In experiments on Cu2Se4SnZn (kesterite, I-4) at ambient pressure, the band gap is 1.0 eV (approximate value).
Q: What does HISS+SOC give for kesterite-type Cu$_2$Se$_4$SnZn (under 6 GPa pressure)?
A: The computed smallest direct gap is 1.283 eV.

When unstrained AgGaO2 (Pna21) is measured, the volume is 13.59 Å³/atom (293 K, diffraction).
Q: What does r2SCAN meta-GGA give for α-AgGaO2 in R-3m (+2% uniaxial strain along [11-20])?
A: The volume is 12.1 Å³/atom.

Task: estimate the HSE06 hybrid DFT result for AlGaSc$_6$Si$_4$ in C2/m, #12 (biaxially strained by +0.8% in the (001) plane).
Answer: density of states within about 0.4 eV of the Fermi level 0.409 states/eV per atom, energy relative to the unstrained cell 1.887 meV/atom and mean in-plane stress, positive in tension 1.978 GPa

Q: What does PET-OMAD-S (machine-learned potential) give for Lu$_{10}$NP in P2/m, #10 (remark: without LO-TO splitting)?
A: The highest zone-center phonon is 412 cm-1.

Task: estimate the DFT (PBEsol) result for H$_2$Li$_2$OS in Pmn2$_1$, #31.
Answer: volume 10.7 Å³/atom

Measurements on Ca3OSi (Pnma) find a band gap of 0.87 eV (powder, diffuse reflectance).
Q: What does HSE06 hybrid DFT give for cubic inverse perovskite Ca$_3$OSi?
A: The computed band gap is 0.46 eV.

Q: What does PET-OMat-S (machine-learned potential) give for Cl$_6$Cs$_2$InLi in P$\bar{3}$m1, #164 (uniaxially strained by +1.5% along [1$\bar{1}$00])?
A: The lowest optical phonon at the zone centre (negative if imaginary) is 26.65 cm⁻¹.

Q: What does HSE06 hybrid DFT give for Nb$_2$Pd in I4/mcm, #140 (biaxially strained by -1.6% in the (001) plane)?
A: The volume is 16.9 Å³/atom.

Q: What does r2SCAN meta-GGA give for Ge$_4$TaV in C2/m, #12?
A: The density of states within about 0.2 eV of the Fermi level is 0.336 states/eV per atom.

Q: What does PBEsol+SOC give for BaP$_2$Zn$_2$ in P$\bar{3}$m1, #164 (using the SrZn$_2$P$_2$ cell parameters)?
A: The computed smallest direct gap is 0.782 eV.

Q: What does r2SCAN meta-GGA give for CSi$_2$ in I4$_1$/amd, #141?
A: The formation energy is 0.17 eV/atom.

Task: estimate the DFT (PBEsol) result for NiO$_2$Sn in P6$_3$/mmc, #194 (remark: not the ground state; doubtful; without LO-TO splitting).
Answer: highest zone-center phonon 468 cm-1